First-principles data

PBEsol+D3 run on Mg5S3Se2 (space group R3m) finished: volume = 23.9 Å³ per atom
PBE+rVV10L run on rock-salt PbSe (space group Fm-3m), -2% biaxial strain in the (001) plane finished: volume = 28.4 Å³ per atom; vs experimental value: unstrained PbSe (Fm-3m): volume = 28.67 Å³/atom (298 K, diffraction)
DFT-PBEsol run on ordered Sc0.25In0.75N (space group Pm-3m) finished: volume = 12.3 Å³ per atom
SevenNet-l3i5 (machine-learned potential) run on Ti2InN MAX phase, at 9 GPa finished: volume = 13.8 Å³ per atom